Calculated properties

At the GGA-PBEsol level, WRuGe₂ (space group #225) shows an elastic modulus C44 of 32.11 GPa, a polarization-averaged intraband plasma energy of 6.190 eV, a direction-averaged resistivity scaling figure of merit (ρ0λ) of 6.199 10⁻¹⁶ Ω m², a Hill-averaged Poisson ratio of 0.402, a polycrystalline longitudinal elastic wave velocity vl of 4.790 km s⁻¹ and a S-wave velocity of the polycrystalline material of 1.939 km s⁻¹.

According to GGA-PBEsol, rock-salt scandium monosulfide (space group #225) has a B0 of 111 GPa.

According to GGA-PBEsol, TaZr2NbN4 (space group P-6m2) has a mean atomic volume of 11.0 Å^3/atom.

According to RPBE, VZrTiN3 (space group I4mm) has a DOS within ~0.2 eV of EF of 0.547 states/eV per atom.

According to GGA-PBEsol, Hf₂TiCN₂ (space group #164) has an electrical resistivity at 300 K of 22.6 μΩ-cm.

At the MEAM (force field) level, δ-titanium nitride (-1.2% uniaxial deformation along [110]) (remark: without LO-TO splitting) shows an ω_max(Γ) of 558 cm-1.

At the GFN1-xTB (tight binding) level, silicon carbide (SiC) (space group #187) ((0001) biaxial strain, ε = -1%) (remark: doubtful: it relaxed to a cell whose proportions differ from the given one's by over 8%) shows a lowest optical phonon frequency at Γ (imaginary shown as negative) of 16.13 cm-1.

According to GGA-PBEsol, scandium arsenide (ScAs) (space group #225) (lattice parameters set to ScS values) has a DOS within ~0.2 eV of EF of 0.138 states/eV per atom, a G_Hill of 75.12 GPa, a polycrystalline Young's modulus (Hill) of 195.1 GPa, an elastic modulus C11 of 386.1 GPa, an elastic modulus C12 of 48.94 GPa and an elastic modulus C44 of 40.67 GPa.

At the AM05 level, hcp titanium ((0001) biaxial strain, ε = +1.6%) shows a ρλ perpendicular to the c-axis of 11.83 10⁻¹⁶ Ω m², an out-of-plane (c-axis) ρλ product of 10.55 10⁻¹⁶ Ω m², a ΔE vs. the undeformed cell of 4.942 meV/atom and an average in-plane stress (σxx + σyy)/2 (tensile > 0) of 3.107 GPa.

Experimentally, NiAl (CsCl type, Pm-3m) has a formation enthalpy of -28.3 kcal/mol (298 K). According to GGA-PBE, nickel monoaluminide (NiAl) (space group #187) has a formation enthalpy of -0.47 eV/atom.

In experiments on ScAg (Pm-3m), the volume is 19.86 Å³/atom (diffraction). According to r²SCAN, CsCl-type ScAg has a mean atomic volume of 19.9 Å^3/atom.

At the GGA-PBEsol level, ZrTiC (space group #160) shows a DOS within ~0.2 eV of EF of 0.528 states/eV per atom, a mean Fermi speed of 3.305 10⁵ m/s, a polarization-averaged intraband plasma energy of 3.557 eV, a ħω_p,ab of 3.854 eV, a free-carrier plasma energy in the c direction of 2.872 eV and a direction-averaged resistivity scaling figure of merit (ρ0λ) of 14.93 10⁻¹⁶ Ω m².

According to GGA-PBEsol, LiPN2 (space group I-42d) (-1% uniaxial strain along [100]) (remark: doubtful) has a directional harmonic mean hole mass ⟨1/mh*⟩⁻¹ of 1.275 m0.

At the DFT-LDA level, β-PdCu (remark: without LO-TO splitting) shows an ω_max(Γ) of 230 cm-1.

According to GGA-PBEsol, B2 AuZn (+1% uniaxial deformation along [111]) has a ρλ perpendicular to the c-axis of 8.160 10⁻¹⁶ Ω m², an out-of-plane (c-axis) ρλ product of 8.024 10⁻¹⁶ Ω m², a ΔE vs. the undeformed cell of 0.816 meV/atom and a σ (uniaxial, tension positive) of 1.639 GPa.

Experiment gives NaInSe2 (R-3m) a volume of 23.79 Å³/atom (diffraction). According to PET-OMAD-S (machine-learned potential), NaInSe₂ (space group #166) has a mean atomic volume of 23.8 Å^3/atom.